Computed values

crystal	symmetry	case	theory	remark	result	experiment
SrRuIr₂Ga₄	R-3m, #166	Na substituting for Sr (Na_Sr), on 1 of 4 sublattice sites	r2SCAN	-	substitutional energy 1.6 eV	-
Pt4Cu5Al	P-1	-	r2SCAN+SOC	-	electronic density of states near the Fermi level (within about 0.4 eV) 0.382 states/eV per atom	-
BaTaRhO₆	P312, #149	Cl substituting for O (Cl_O), Cl doping level: 16.7%	HSE06	-	theoretical energy of the lowest unoccupied state relative to the highest occupied state 1.766 eV; total spin moment ms of the cell 1 μB; largest local spin magnetic moment μ_spin 0.584 μB	-
PdO₂F₂	P-1, #2	neutral vacancy on the F sublattice (V_F) (site 2 of 2), 30 atoms/cell	LDA	-	total spin moment ms of the cell 0.999 μB; largest local spin magnetic moment μ_spin 0.148 μB	-
Sc₂IrRu₃As₄	C222, #21	-	r2SCAN	-	electronic density of states near the Fermi level (within about 0.4 eV) 0.425 states/eV per atom	-
Mo₃S₃SeTe₂	Cm, #8	-	r2SCAN+D3(BJ)	-	formation energy -0.7 eV/atom	-
LaRu2GeN	Cmcm	neutral Ge vacancy, 30-atom cell, from the pure elements	HSE06	doubtful: it includes the strain energy of another functional's geometry	defect formation energy 4.5 eV	-
TiRuBi₂O₈	Amm2, #38	-	SevenNet-0 (machine-learned potential)	-	maximum phonon frequency at Γ (simulation cell) 736.9 cm^-1	-
InAl₅Sb₆	Pm, #6	neutral vacancy on the Sb sublattice (V_Sb) (site 5 of 6), 24 atoms/cell	LDA	doubtful	total spin moment ms of the cell 0.002 μB; largest local spin magnetic moment μ_spin 0.000 μB	-
(100)-oriented Ti₂Ag surface	I4/mmm, #139	5.8-Å-thick slab	HSEsol	doubtful: it includes the strain energy of another functional's geometry	surface energy 2.2 J/m²	-
(010)-oriented RbHgF₂Br surface	P2₁/m, #11	4.8-Å-thick slab	HSE06	-	theoretical energy band gap 4.1 eV	-
(010)-oriented AgCuAu₂Sn₂ surface	Cmme, #67	13.3-Å-thick slab	HSEsol	-	WF 4.6 eV	-
VNiP	P-62m, #189	-	HISS	-	electronic density of states near the Fermi level (within about 0.4 eV) 0.299 states/eV per atom	-
Cu5In	Cmmm	-	LDA	-	electronic density of states near the Fermi level (within about 0.4 eV) 0.298 states/eV per atom	-
(110)-oriented ordered Hf₀.₄Zr₀.₄Ti₀.₂N surface	I4mm, #107	6.7-Å-thick slab	vdW-DF-cx	doubtful: it includes the strain energy of another functional's geometry	surface energy 1.9 J/m²	-
TaPd₂	Immm, #71	As substituting for Pd (As_Pd), on 1 of 18 sublattice sites	OFR2	doubtful: it includes the strain energy of another functional's geometry	substitutional energy 0.6 eV	-
(11-20)-oriented MgBe₂Zn₂S₅ surface	R3m, #160	7.3-Å-thick slab	r2SCAN	-	surface energy 0.5 J/m²	-
(010)-oriented CaSn₂Se₃ surface	C2/m, #12	19.0-Å-thick slab	HSE06	doubtful: it includes the strain energy of another functional's geometry	surface energy 0.4 J/m²	-
Hf2ZrS2Se4	C2/m	sheet, 2 layers	vdW-DF3-opt2	-	EA 5.4 eV	-
ordered Si₀.₅Sn₀.₅	I-4, #82	Co substituting for Si (Co_Si) (next to 4 Si), on 1 of 15 sublattice sites	HSE06	-	theoretical energy of the lowest unoccupied state relative to the highest occupied state 0.000 eV; total spin moment ms of the cell 1 μB; largest local spin magnetic moment μ_spin 1.554 μB	-
HoIn₃	Pm-3m, #221	-	r2SCAN	-	electronic density of states near the Fermi level (within about 0.4 eV) 1.216 states/eV per atom; spin polarization around the Fermi energy -70.80 %; largest local spin magnetic moment μ_spin 3.907 μB	ordered moment = 9 μB (for Ho, ground-state magnetic structure)
(010)-oriented LiMnF₄ surface	P2₁/c, #14	11.6-Å-thick slab	r2SCAN	-	largest local spin magnetic moment μ_spin 3.433 μB	-
(100)-oriented Ti₂Pt₂Pd surface	P4/mbm, #127	10.9-Å-thick slab	rMS-RPBEl	-	electronic density of states near the Fermi level (within about 0.2 eV) 0.917 states/eV per atom	-
SnSTe	I4₁md, #109	neutral Te-on-Sn antisite (Te_Sn), 24 atoms/cell	r2SCAN	-	electronic density of states near the Fermi level (within about 0.4 eV) 0.262 states/eV per atom	-